r2SCAN meta-GGA gives TaSr₂NO₃ (space group Immm, No. 71) (pressurized to 8 GPa) (remark: doubtful) an average electron effective mass of 0.27 m_e.
Experimentally, Cu3AsS4 (I-42m) at ambient pressure has a band gap of 1.2 eV. r2SCAN meta-GGA predicts that luzonite Cu₃AsS₄ (pressurized to 3 GPa) (remark: doubtful: the gap is so narrow that the bands may be crossed or inverted) has a calculated energy gap of 0.1 eV.
HSE06 hybrid DFT predicts that C24H56BiI9N4 (space group P-1) (+3% uniaxial strain along [010], other dimensions held) has a mean NN distance of 1.271 angstrom, a minimum first-shell coordination distance d_min of C of 1.089 angstrom and a longest C–neighbour distance in the first coordination sphere of 1.097 angstrom.
BEEF-vdW gives FePtCo₄ (space group Pmm2, No. 25) a mean atomic volume of 12 Å3/atom.
DFT (PBEsol) gives PdTa₄ (space group I4/m, No. 87) (pressurized to 10 GPa) a mean atomic volume of 16 Å3/atom.
SevenNet-l3i5+D3(BJ) (machine-learned potential) gives C₅Cl₃BrOS (space group P2₁/c, No. 14) a lowest Γ-point phonon frequency excluding acoustic modes (imaginary reported as negative) of 16.41 cm^-1.
DFT (PBEsol) gives ScSH (space group P6̄m2, No. 187) a B0 of 116 GPa.
DFT (PBEsol) gives SnCu3O4 (space group Pmm2) a mean density of states in a window of roughly ±0.4 eV centred on EF of 0.690 states/eV per atom, a near-EF spin polarization of -7.33 %, a largest atomic spin magnetic moment of 0.125 μ_B and a configurational energy (I4̄2m ordering taken as zero) of 6.960 meV atom⁻¹.
DFT (PBEsol) predicts that Al₃Ga₂InN₆ (space group Amm2, No. 38) has a mean atomic volume of 11 Å3/atom.
GW (G0W0 from HSE06) gives C₁₆H₂Br₂F₁₀N₄ (space group P1̄, No. 2) (pressurized to 4 GPa) a calculated energy gap of 4.1 eV.
MACE-MPA-0 (machine-learned potential) predicts that CoCu₂I₄ (space group Fmm2, No. 42) (+1.5% equibiaxial strain in (001)) has a mean atomic volume of 32 Å3/atom.
HSE06+D3(BJ) gives C₅H₈NO₃PS (space group P2₁/c, No. 14) (remark: doubtful) a harmonic average of the effective mass of holes over crystal directions of 5.498 m_e.
r2SCAN meta-GGA predicts that Sc2InGaO6 (space group R-3) (R-3 order with 67% unlike pairs) has a mean atomic volume of 12 Å3/atom.
r2SCAN meta-GGA predicts that Cr₂VZr₂N₅ (space group R3m, No. 160) (using the Ti₂VCr₂N₅ cell parameters) (remark: doubtful) has a magnetic moment per atom of 0.3 μB/atom.
r2SCAN meta-GGA gives SrCa3MgIn3 (space group R3m) (R3m order with 50% unlike pairs) a mean atomic volume of 30 Å3/atom.
HSE06 hybrid DFT gives Cd6TeS5 (space group P31m) (remark: doubtful: it includes the strain energy of another functional's geometry) a ΔHf of -0.7 eV atom⁻¹.
r2SCAN meta-GGA predicts that Au₇Pt₃ (space group Amm2, No. 38) has a mean atomic volume of 17 Å3/atom.
r2SCAN+D3(BJ) gives ordered Sr₅N₂Se₀.₅S₁.₅ (space group P1, No. 1) (-3% biaxial strain in (010), no Poisson relaxation) a harmonic average of the effective mass of holes over crystal directions of 1.847 m_e, a strain energy Es of 19.40 meV atom⁻¹ and a mean in-plane stress σ∥ (positive = tensile) of -4.386 GPa.
vdW-DF-C09 predicts that Ni₃Mg₂Si (space group R3̄m, No. 166) has a mean density of states in a window of roughly ±0.2 eV centred on EF of 0.392 states/eV per atom.
r2SCAN meta-GGA gives Cs2AgCuTe2 (space group P-6m2) (remark: without LO-TO splitting) a top zone-centre optical mode of 159 cm^-1.
DFT-LDA gives CI3F3Si (space group C2/m) (at 3 GPa) an average electron effective mass of 0.93 m_e.
r2SCAN meta-GGA gives Al₂GaC (space group R3̄m, No. 166) a ΔHf of -0.1 eV atom⁻¹.
r2SCAN meta-GGA predicts that MnPbO₂ (space group R3̄m, No. 166) has a magnetic moment per atom of 0.0 μB/atom.
r2SCAN meta-GGA predicts that Fe₂SrBa₃O₉ (space group P3̄m1, No. 164) has a largest atomic spin magnetic moment of 2.396 μ_B.
HSE06 hybrid DFT gives GeSe₃ (space group P2₁/m, No. 11) (+1.6% biaxial strain in (001), no Poisson relaxation) a calculated Eg (direct) of 0.588 eV.
r2SCAN meta-GGA gives Cu₄RuNb (space group F4̄3m, No. 216) an isotropic Poisson ratio (VRH) of 0.331, a vL (polycrystal) of 5.707 km s⁻¹, a speed of sound (shear waves, polycrystal) of 2.869 km s⁻¹ and an elastic-constant Debye temperature TD of 411.5 K.
r2SCAN meta-GGA gives SnCuCa₂BaSiO₈ (space group P3, No. 143) a mean atomic volume of 14 Å3/atom.
DFT-LDA predicts that hexagonal La₂O₂S (space group P3̄m1, No. 164) (+4.5% equibiaxial strain in (0001)) (remark: without LO-TO splitting) has a top zone-centre optical mode of 438 cm^-1.
SevenNet-0 (machine-learned potential) predicts that ordered TiW₀.₅Mo₀.₅Co₄ (space group P3m1, No. 156) ([0001], [11̄00] shear strain component = +3.6%) has a strain energy Es of 0.940 meV atom⁻¹ and a τ_shear of 0.713 GPa.
r2SCAN+rVV10 predicts that RuCrBr₆ (space group C2/m, No. 12) has a mean density of states in a window of roughly ±0.2 eV centred on EF of 0.327 states/eV per atom, a near-EF spin polarization of -52.79 % and a largest atomic spin magnetic moment of 3.348 μ_B.
r2SCAN+D3(BJ) gives XeN₂O₄F₂ (space group P1̄, No. 2) a mean atomic volume of 16 Å3/atom.
Measurements on SiC (cubic, F-43m) find a smallest direct gap of 6.0 eV (300 K). HSEsol predicts that SiC (space group P6₃/mmc, No. 194) has a calculated Eg (direct) of 1.798 eV.